DFT results

Formula; Space group; Case; Theory; Remark; Calculated Eg (direct) [eV]; lab value
rhombohedral ordered W0.75Mo0.25O3; R-3; under biaxial strain of +1% in the (11-20) plane; GGA-PBE; -; 0.383; -
trigonal ordered Sc0.5Ga0.5N; P3m1; -; GW (G₀W₀@PBE); -; 3.206; -
tetragonal ordered Zr0.5Hf0.5O2; P-4m2; under biaxial strain of +2% in the (001) plane, other dimensions fixed; HSE06@PBE; -; 6.066; -
orthorhombic ordered Mg0.5Zn0.25Hg0.25S0.25Te0.75; Pmm2; under biaxial strain of +1% in the (001) plane, other dimensions fixed; HSE06@PBE; -; 1.384; -
chalcostibite-type copper antimony diselenide; -; -; GLLB-SC; -; 1.470; -
tetragonal SrPbSn2O6; I-42m; -; PBE0@PBE; -; 4.293; -
trigonal LaLuO2S; P3m1; under biaxial strain of +1.5% in the (0001) plane, other dimensions fixed; PBE0@PBE; -; 5.019; -
orthorhombic ordered Sn0.5Si0.5O2; Cmmm; -; r2SCANh; -; 3.817; -
trigonal Cd2HgS2Se; P3m1; -; GGA-PBE; doubtful: the gap is so narrow that the bands may be crossed or inverted; 0.136; -
MgSnTa2O8; Amm2; +1% biaxial strain in the (010) plane; GGA-PBE; -; 2.465; -
rhombohedral ordered Mg0.5Cd0.5Al0.5Ga1.5Se4; R3m; -; HSE06@PBE; -; 1.472; -
rhombohedral ordered Mg0.75Zn0.25O; R-3m; -; r²SCAN; -; 4.139; -
rhombohedral BaSc2SnO6; R32; external pressure of 8 GPa; GGA-PBEsol; -; 1.300; -
rhombohedral CaAl2ZrO6; R32; cell parameters taken from CaAl2TiO6; HSE; -; 5.418; -
Ge3Si5; Cmm2; at 4 GPa; GW (G₀W₀@PBE); -; 0.746; -
hexagonal B2NP; P-6m2; external pressure of 2 GPa; HSE06@PBE; -; 0.736; -
tetragonal Ba2ZrSnO6; P4/mmm; ε_[001] = -1%, uniaxial; GLLB-SC; -; 5.026; unstrained BaZr0.5Sn0.5O3 (alloy, Pm-3m): band gap = 4.2 eV (UV-vis diffuse reflectance at room temperature)
tetragonal ordered Ge0.5Si0.5O2; I-4m2; -; r²SCAN; -; 4.771; -
tetragonal yttrium orthoniobate (YNbO4); P-4m2; -; HSE; -; 3.427; YNbO4 (C2/c): optical gap = 4.3 eV (luminescence excitation spectrum)
tetragonal ordered Ba0.5Sr0.5WO4; I-4; under biaxial strain of +1.5% in the (001) plane; HSE; -; 5.913; -
tetragonal ordered Na2S0.5Se0.5; P4/mmm; under biaxial strain of -2% in the (001) plane; GW (G₀W₀@PBE); -; 3.971; -
orthorhombic HfSnO4; Cmmm; ε_[010] = -1%, uniaxial; HSE06@PBE; -; 3.935; -
4H-carborundum; -; under biaxial strain of +3.6% in the (0001) plane, other dimensions fixed; GGA-PBE; -; 3.191; unstrained SiC (3C, F-43m): smallest direct gap = 6.0 eV (298 K)
monoclinic Y3In2Al2GaN8; Cm; ε_[100] = -1.2%, uniaxial; GGA-PBEsol; -; 1.479; -